First-principles data

| formula | space group | system | experimental value | functional | theoretical direct band gap [eV] |
|---|---|---|---|---|---|
| ordered Cd0.5Zn0.5S | Pm | - | - | HSE06@PBE | 2.401 |
| ZnV2O6 (zinc metavanadate) | C2 | under 20 GPa | ZnV2O6 (C2/m) at ambient pressure: smallest direct gap 2.6 eV (powder, diffuse reflectance) | DFT-LDA | 1.978 |